Calculated properties

crystal, symmetry, case, functional, remark, highest phonon wavenumber at q = 0 (without LO–TO splitting) [cm^-1], expt.
Fe3PtNi2, Cmmm, -, EAM (force field), without LO-TO splitting, 285, -
Na2LiRhCl6, R3, "+1.6% uniaxial strain along [0001], other dimensions held", r2SCAN meta-GGA, without LO-TO splitting, 322, -
LaAuS2, C2/m, -, MACE-MPA-0 (machine-learned potential), without LO-TO splitting, 361, -
cesium hexabromoselenate, Fm-3m, -, r2SCAN meta-GGA, without LO-TO splitting, 211, -
TaIr2Cu, I4/mmm, "biaxial ε_∥ = -1.6%, (001) plane", DFT (PBEsol), without LO-TO splitting, 204, -
Al3PAs2, Imm2, -, DFT (PBEsol), without LO-TO splitting, 418, -
Ga5P3Sb2, R3m, +1.6% uniaxial strain along [11-20], SevenNet-0 (machine-learned potential), without LO-TO splitting, 340, -
CsAgTe, P6_3/mmc, -, SevenNet-l3i5 (machine-learned potential), without LO-TO splitting, 119, -
LaBiCu2O2Te2, P4mm, on the lattice of LaYCu2O2Te2, MACE-MPA-0 (machine-learned potential), without LO-TO splitting, 361, -
hexagonal Mn3Ge, P6_3/mmc, -1.5% [0001] uniaxial strain, MACE-MPA-0 (machine-learned potential), without LO-TO splitting, 226, -
Cs3RbAu2As2, Pm, on the lattice of Cs3RbAu2Sb2, DFT (PBEsol), without LO-TO splitting, 194, -
HfTiOS, P6_3mc, -, HSE06 hybrid DFT, without LO-TO splitting, 412, -
GaAl3PAs3, P3m1, -, DFT (PBEsol), without LO-TO splitting, 426, -
SnHg3ZnTe5, R3m, -, DFT (PBEsol), without LO-TO splitting, 172, -
Ta2Pd, P4/nmm, at 2 GPa, HSE06 hybrid DFT, without LO-TO splitting, 201, -
InAl3P4, I-42m, -, DFT (PBEsol), without LO-TO splitting, 443, -
HfTaNi4Si4, Cmmm, at 5 GPa, HSE06 hybrid DFT, without LO-TO splitting, 558, -
Li3SbS3Te, R3m, -, DFT-LDA, without LO-TO splitting, 460, -
SrCu2Si, P6_3/mmc, -, DFT (PBEsol), without LO-TO splitting, 333, -
WPt2, Immm, "biaxial ε_∥ = +2%, (001) plane", PET-OMAD-S (machine-learned potential), without LO-TO splitting, 191, -
CsMgAs, P4/nmm, -, r2SCAN meta-GGA, without LO-TO splitting, 289, -
Sr2NbO4, I4/mmm, "+2% uniaxial strain along [110], other dimensions held", r2SCAN meta-GGA, without LO-TO splitting, 592, -
TiNb2Si2C5, P3m1, -, DFT (PBEsol), without LO-TO splitting, 778, -
BaMgAu, P-6m2, -, HSE06 hybrid DFT, without LO-TO splitting, 210, -
GaSbO3, R3m, at 1.5 GPa, DFT (PBEsol), without LO-TO splitting, 670, -
SC16 gallium arsenide, Pa-3, -, BEEF-vdW, without LO-TO splitting, 237, GaAs (F-43m): highest zone-centre phonon 267.5 cm⁻¹ (zone-centre TO phonon)
ScNbCo4, F-43m, +1% biaxial strain in the (110) plane, r2SCAN meta-GGA, without LO-TO splitting, 333, -
ZrSi3Ge4, R3m, -, PET-OMAD-S (machine-learned potential), without LO-TO splitting, 384, -
ordered Na0.5Li0.5O, P6_3/mmc, -, r2SCAN meta-GGA, without LO-TO splitting, 876, -
CsScCdF6, P312, -, DFT (PBEsol), without LO-TO splitting, 473, -
Lu4SnC2P, P-6m2, -, DFT (PBEsol), without LO-TO splitting, 512, -
Ag3Al, Imm2, -, r2SCAN meta-GGA, without LO-TO splitting, 236, -